Calculated properties

rhombohedral Li₃BaTcN₃ [R3̄] by DFT-HSE06 => theoretical bandgap 1.33 eV
orthorhombic Cd₃BeO₄ [Pmn2₁] by DFT-r2SCAN => bulk modulus B_0 129 GPa
cubic YScCuAl [F4̄3m] by DFT-r2SCAN => enthalpy of formation -0.31 eV atom⁻¹
Sr2CuAg [P21/m] by DFT-r2SCAN => enthalpy of formation -0.15 eV atom⁻¹
monoclinic CaSe₂O₆ [P2₁/c] by DFT-r2SCAN => density of states effective mass for electrons 4.1 mₑ, 300 K effective density of conduction-band states N_C 2.1e+20 cm⁻³, energy difference between the first and second conduction bands 0.00 eV, effective hole mass 3.6 mₑ, hole density-of-states effective mass 3.4 mₑ, 300 K effective density of valence-band states N_V 1.6e+20 cm⁻³
tetragonal Sc₅Pt₄Sn [P4/mmm] by DFT-r2SCAN => unscreened Drude plasma frequency ħω_p 5.08 eV, minimum principal-axis bare plasma energy ħω_p,min 2.54 eV, lowest plasmon frequency 12.32 eV, plasmonic figure of merit −ε′/ε″ at 633 nm 0.59, fraction of incident sunlight absorbed by an opaque specimen 39 %, luminous transmittance of a 10 nm thick film 42 %
trigonal Na₂Tl₃RhF₉ [P3̄m1] by DFT-r2SCAN => conduction-band effective mass 16.00 mₑ
tetragonal CaLa₂Pd₄Al₃ [P4̄m2] by DFT-r2SCAN => EFG tensor eigenvalue V_zz for Ca 3.48 ×10²¹ V/m², Ca-site field-gradient asymmetry parameter 0.00, Ca NQCC (absolute value) 3.44 MHz, highest Ca NQR frequency 0.736 MHz, EFG tensor eigenvalue V_zz for La -5.89 ×10²¹ V/m², La-site field-gradient asymmetry parameter 0.83
tetragonal Ti₂Nb₅ [I4/mmm] by DFT-r2SCAN => number of 3d electrons per titanium atom in filled states 2.8, occupied Ti 3d band centre relative to E_F -1.11 eV, number of 4d electrons per niobium atom in filled states 4.3, occupied Nb 4d band centre relative to E_F -1.67 eV
tetragonal Cu₂NiSi [P4/mmm] by DFT-r2SCAN => volume-normalized absorption cross section of a small nanosphere in water (400–700 nm) 21 μm²/μm³, volume-normalized absorption cross section of a small nanosphere in water (700–1350 nm) 7.0 μm²/μm³
monoclinic SrCoP₂O₇ [P2₁/c] by r2SCAN+U shifted to the HSE06 gap => refractive index (589 nm, nearly ⊥ ab plane) 1.66, refractive index n_b at 589 nm 1.66, principal refractive index at 589 nm (3° from a) 1.67
orthorhombic RaAg₂SiS₄ [I222] by DFT-r2SCAN => avg. Bader charge (Ag) 0.38 e, avg. Bader charge (Ra) 1.57 e, avg. Bader charge (Si) 2.68 e, avg. Bader charge (S) -1.26 e
rhombohedral TaNbV₂O₆ [R3] by DFT-HSE06 => theoretical bandgap 1.33 eV
tetragonal La₂Zn₄Ge₃Si [P4̄m2] by DFT-r2SCAN => real permittivity ε′ at 633 nm 0.79, ε″(633 nm) 28
Sr2Au3Al6 [P-62m] by DFT-r2SCAN => theoretical bandgap 0.00 eV
orthorhombic Ti₂TaPt₃ [Imma] by DFT-r2SCAN => Ta atomic magnetic moment μ(Ta) -0.06 Bohr magnetons
orthorhombic Pd₃GaSn₂ [Cmcm] by DFT-r2SCAN => ρλ along the worst axis 13.7 ×10⁻¹⁶ Ω m²
monoclinic C₉H₉BrO₃ [P2₁] by r2SCAN+rVV10 => avg. Bader charge (C) 0.28 e, avg. Bader charge (H) 0.13 e, avg. Bader charge (O) -1.22 e, avg. Bader charge (Br) -0.08 e
VNi2P2 [P-3m1] by DFT-r2SCAN => reflectivity for light of wavelength 450 nm 48 %, reflectivity for light of wavelength 550 nm 50 %, reflectivity for light of wavelength 633 nm 51 %, reflectivity for light of wavelength 650 nm 52 %
triclinic C₁₀H₁₄B₂Cl₄MnN₂O₄ [P1̄] by r2SCAN+rVV10 => EFG tensor eigenvalue V_zz for N 1.44 ×10²¹ V/m², N-site field-gradient asymmetry parameter 0.56, N NQCC (absolute value) 0.711 MHz, highest N NQR frequency 0.633 MHz, EFG tensor eigenvalue V_zz for Mn -1.86 ×10²¹ V/m², Mn-site field-gradient asymmetry parameter 0.46
Rb2LiSrBr5 [Cmc21] by r2SCAN+rVV10 => effective mass of holes in the a direction 3.9 mₑ, hole mass parallel to the c-axis 6.2 mₑ, hole effective mass along b 46 mₑ
tetragonal Pd₅SnP [P4/mmm] by DFT-r2SCAN => spectral width of the indefinite-permittivity range 0.00 eV, average interband ε₂ between 800 and 2500 nm 31
tetragonal Ti₄VN₄ [I4/m] by DFT-HSE06 => theoretical bandgap 0.00 eV
monoclinic BaCu₂SnS₄ [C2] by r2SCAN shifted to the HSE06 gap => static index of refraction (electronic only) 2.45, ε_inf 6.03, n(589 nm) 2.77, double refraction at long wavelengths 0.340, optical birefringence at 589 nm 0.616, absorption threshold for vertical transitions at α = 1 μm⁻¹ 2.19 eV; vs measured: BaCu2SnS4 (trigonal P31): electronic permittivity 4.8 (film, spectroscopic ellipsometry)